Simulation summary

According to GGA-PBEsol, Lu₂Fe₂O₃Se₂ (I4/mmm, tetragonal) has a length of lattice vector a of 3.798 Å, a cell parameter along the c axis of 18.21 Å, a mass per unit volume of 8.439 g/cm3 and an average nearest-neighbour interatomic distance of 2.192 Å.
According to GGA-PBEsol, Zr₄Si₄Te₂SeS (I4mm, tetragonal) has a length of lattice vector a of 5.082 Å, a cell parameter along the c axis of 17.92 Å, a mass per unit volume of 6.053 g/cm3 and an average nearest-neighbour interatomic distance of 2.687 Å.
At the HSE level, a sheet of Ge2Bi2Se5 shows a length of lattice vector a of 4.066 Å, an average nearest-neighbour interatomic distance of 2.826 Å, an out-of-plane distance between the outermost atoms of 13.47 Å, a distance from germanium to the closest atom in its first coordination shell of 2.823 Å and a largest Ge–ligand distance in the first coordination shell of 2.841 Å.
According to GGA-PBEsol, La₂Pd₆In (P3̄m1, trigonal) has a length of lattice vector a of 5.726 Å, a cell parameter along the c axis of 6.177 Å, a mass per unit volume of 9.765 g/cm3 and an average nearest-neighbour interatomic distance of 2.709 Å.
According to r2SCAN+rVV10, C₁₂H₄I₄O₂S₄ (P1̄, triclinic) (+0.5% biaxial strain in the (100) plane) has a length of lattice vector a of 6.851 Å, a b of 7.487 Å, a cell parameter along the c axis of 9.793 Å, a mass per unit volume of 3.118 g/cm3, an average nearest-neighbour interatomic distance of 1.426 Å and a distance from oxygen to the closest atom in its first coordination shell of 1.239 Å. Experimentally, C12H4I4O2S4 (P-1) has a = 7.1, b = 7.729, c = 9.751 Å (single crystal, 300 K, synchrotron single-crystal X-ray diffraction, on the paper's own axes).
At the GGA-PBEsol level, Ba₂BiTaO₆ (R3̄, rhombohedral) (at 3 GPa) shows a length of lattice vector a of 6.039 Å, a cell parameter along the c axis of 14.45 Å, a mass per unit volume of 8.302 g/cm3, an average nearest-neighbour interatomic distance of 2.152 Å, a distance from barium to the closest atom in its first coordination shell of 2.647 Å and a largest Ba–ligand distance in the first coordination shell of 2.647 Å.
According to HSE06+D3, CO₂ (Pbcn, orthorhombic) (remark: doubtful: two programs disagree under rVV10) has a length of lattice vector a of 4.886 Å and a b of 6.453 Å.
At the HSE06+D3 level, C20H18 (C2) shows a length of lattice vector a of 11.95 Å, a b of 4.547 Å, a cell parameter along the c axis of 13.43 Å, a mass per unit volume of 1.263 g/cm3, an average nearest-neighbour interatomic distance of 1.116 Å and a conventional-cell β of 111.3 deg. As measured, C20H18 (C2) has a = 12.057, b = 4.742, c = 13.08 Å (single crystal, 130 K, single-crystal X-ray diffraction, on the paper's own axes).
According to HSE, NaInO₂ (R3̄m, rhombohedral) (-1.6% uniaxial strain along [1-100]) has a length of lattice vector a of 3.208 Å, a cell parameter along the c axis of 16.46 Å, a mass per unit volume of 5.707 g/cm3, an average nearest-neighbour interatomic distance of 2.242 Å, a distance from oxygen to the closest atom in its first coordination shell of 2.182 Å and a largest O–ligand distance in the first coordination shell of 2.449 Å. As measured, unstrained NaInO2 (rhombohedral delafossite, R-3m) has a = 3.235 Å (hexagonal setting).
According to r²SCAN, SnGe13Si2 (P3m1) has a length of lattice vector a of 4.021 Å, a cell parameter along the c axis of 26.44 Å, a mass per unit volume of 5.019 g/cm3 and an average nearest-neighbour interatomic distance of 2.447 Å.
At the HSE level, Ag₂GeTe₃ (Cmc2₁, orthorhombic) (-3% biaxial strain in the (100) plane) shows a length of lattice vector a of 13.79 Å, a b of 7.526 Å, a cell parameter along the c axis of 7.070 Å, a mass per unit volume of 6.076 g/cm3, an average nearest-neighbour interatomic distance of 2.631 Å and a distance from tellurium to the closest atom in its first coordination shell of 2.554 Å.
According to r²SCAN, Sc₂TiInO₆ (R3, rhombohedral) has a length of lattice vector a of 5.335 Å, a cell parameter along the c axis of 14.34 Å, a mass per unit volume of 4.912 g/cm3, an average nearest-neighbour interatomic distance of 2.055 Å, a distance from scandium to the closest atom in its first coordination shell of 2.071 Å and a largest Sc–ligand distance in the first coordination shell of 2.208 Å.
According to rev-vdW-DF2, LiO₂Cl (Cmcm, orthorhombic) has a length of lattice vector a of 5.219 Å, a b of 6.995 Å, a cell parameter along the c axis of 6.081 Å, a mass per unit volume of 2.225 g/cm3 and an average nearest-neighbour interatomic distance of 1.693 Å.
At the r²SCAN level, Sn₁₃C (I4̄m2, tetragonal) (at 4 GPa) shows a length of lattice vector a of 4.382 Å, a cell parameter along the c axis of 43.71 Å, a mass per unit volume of 6.155 g/cm3, an average nearest-neighbour interatomic distance of 2.667 Å, a distance from tin to the closest atom in its first coordination shell of 2.389 Å and a largest Sn–ligand distance in the first coordination shell of 2.764 Å.
According to r2SCAN+rVV10, VSn₂Se₆ (P3̄1m, trigonal) (remark: not the ground state; doubtful) has a length of lattice vector a of 6.545 Å, a cell parameter along the c axis of 5.927 Å, a mass per unit volume of 5.756 g/cm3 and an average nearest-neighbour interatomic distance of 2.554 Å.
According to r²SCAN, MgZnO₂ (Pm, monoclinic) has a length of lattice vector a of 5.156 Å, a b of 6.505 Å, a cell parameter along the c axis of 5.639 Å, a mass per unit volume of 4.273 g/cm3, an average nearest-neighbour interatomic distance of 1.966 Å and a conventional-cell β of 90.02 deg.
According to GGA-PBEsol, CoAg3Ti3Al (C222) has a length of lattice vector a of 5.595 Å, a b of 7.729 Å, a cell parameter along the c axis of 5.692 Å, a mass per unit volume of 7.462 g/cm3 and an average nearest-neighbour interatomic distance of 2.697 Å.
According to rev-vdW-DF2, RhSeSO₈ (Cm, monoclinic) has a length of lattice vector a of 9.010 Å, a b of 7.213 Å, a cell parameter along the c axis of 4.698 Å, a mass per unit volume of 3.768 g/cm3, an average nearest-neighbour interatomic distance of 1.626 Å and a conventional-cell β of 99.22 deg.
At the HSE06+D3 level, C₆H₁₆B₂Cl₄N₂ (P1̄, triclinic) (+4.5% biaxial strain in the (001) plane) shows a length of lattice vector a of 6.699 Å, a b of 7.252 Å, a cell parameter along the c axis of 7.671 Å, a mass per unit volume of 1.458 g/cm3, an average nearest-neighbour interatomic distance of 1.248 Å and a distance from carbon to the closest atom in its first coordination shell of 1.084 Å.
According to GGA-PBEsol, FeIr₂Co (Pmmn, orthorhombic) (-1% biaxial strain in the (001) plane) has a length of lattice vector a of 4.116 Å, a b of 5.257 Å, a cell parameter along the c axis of 4.465 Å, a mass per unit volume of 17.16 g/cm3, an average nearest-neighbour interatomic distance of 2.532 Å and a distance from iron to the closest atom in its first coordination shell of 2.532 Å.
According to r²SCAN, LaLi₃Al₂ (P6/mmm, hexagonal) (+0.5% uniaxial strain along [11-20]) (remark: doubtful) has a length of lattice vector a of 5.430 Å, an average nearest-neighbour interatomic distance of 2.819 Å and an avg. transverse strain ε_T of -1.281 %.
According to r²SCAN, Mg₂Ge₂P₃As (Pm, monoclinic) (-3% uniaxial strain along [001]) has a length of lattice vector a of 6.815 Å, a b of 8.234 Å, a cell parameter along the c axis of 6.682 Å, a mass per unit volume of 3.321 g/cm3, an average nearest-neighbour interatomic distance of 2.361 Å and a distance from germanium to the closest atom in its first coordination shell of 2.223 Å.
According to GGA-PBEsol, wolframite InTaO4 (P2/c) (-2% uniaxial strain along [100]) has a length of lattice vector a of 4.744 Å, a b of 5.862 Å, a cell parameter along the c axis of 5.203 Å, a mass per unit volume of 8.259 g/cm3, an average nearest-neighbour interatomic distance of 1.966 Å and a distance from indium to the closest atom in its first coordination shell of 2.128 Å. In experiments on InTaO4 (wolframite, P2/c), a = 4.826, b = 5.775, c = 5.155 Å (powder XRD, on the paper's own axes).
At the HSE level, CdZrO₃ (Pnma, orthorhombic) (at 10 GPa) shows a length of lattice vector a of 5.613 Å, a b of 7.892 Å, a cell parameter along the c axis of 5.429 Å, a mass per unit volume of 6.949 g/cm3, an average nearest-neighbour interatomic distance of 2.102 Å and a distance from oxygen to the closest atom in its first coordination shell of 2.064 Å.
According to r2SCAN+rVV10, laitakarite (Bi₄Se₃) has a length of lattice vector a of 4.276 Å, a cell parameter along the c axis of 40.76 Å, a mass per unit volume of 8.282 g/cm3 and an average nearest-neighbour interatomic distance of 2.952 Å. Measurements on it find a = 4.27, c = 39.9 Å (single crystal).
At the GGA-PBEsol level, MoNi₈ (I4/mmm, tetragonal) shows a length of lattice vector a of 7.434 Å, a cell parameter along the c axis of 3.523 Å, a mass per unit volume of 9.647 g/cm3 and an average nearest-neighbour interatomic distance of 2.472 Å.
According to r²SCAN, MnNiV₂O₇ (C2, monoclinic) (-3% uniaxial strain along [001]) (remark: not the ground state) has a length of lattice vector a of 6.433 Å, a b of 8.659 Å, a cell parameter along the c axis of 4.826 Å, a mass per unit volume of 4.143 g/cm3, an average nearest-neighbour interatomic distance of 1.771 Å and a distance from nickel to the closest atom in its first coordination shell of 2.037 Å.
According to r²SCAN, Mo2GaC MAX phase (P63/mmc) has a length of lattice vector a of 3.062 Å, a cell parameter along the c axis of 13.07 Å, a mass per unit volume of 8.558 g/cm3 and an average nearest-neighbour interatomic distance of 2.275 Å. In experiments on Mo2GaC (P63/mmc), a = 3.01, c = 13.18 Å (powder) and the density is 8.79 g/cm³ (theoretical density from lattice parameters).
According to GGA-PBEsol, BaSrFe₂O₆ (P4/mmm, tetragonal) (spins parallel) has a length of lattice vector a of 3.850 Å, a cell parameter along the c axis of 7.687 Å, a mass per unit volume of 6.306 g/cm3 and an average nearest-neighbour interatomic distance of 2.072 Å.
According to r²SCAN, WRu₂Pt (Amm2, orthorhombic) has a length of lattice vector a of 3.842 Å, a b of 7.786 Å, a cell parameter along the c axis of 7.806 Å, a mass per unit volume of 16.53 g/cm3, an average nearest-neighbour interatomic distance of 2.634 Å and a distance from tungsten to the closest atom in its first coordination shell of 2.578 Å.
According to r2SCAN+D3(BJ), Pt₅PdS₁₂ (C2/m, monoclinic) (+0.8% uniaxial strain along [100]) has a length of lattice vector a of 6.169 Å, a b of 10.58 Å, a cell parameter along the c axis of 10.76 Å, a mass per unit volume of 7.072 g/cm3, an average nearest-neighbour interatomic distance of 2.385 Å and a distance from palladium to the closest atom in its first coordination shell of 2.389 Å.
At the r²SCAN level, TiRuO3 (R3c) shows a length of lattice vector a of 4.880 Å, a cell parameter along the c axis of 14.94 Å, a mass per unit volume of 6.367 g/cm3 and an average nearest-neighbour interatomic distance of 1.962 Å.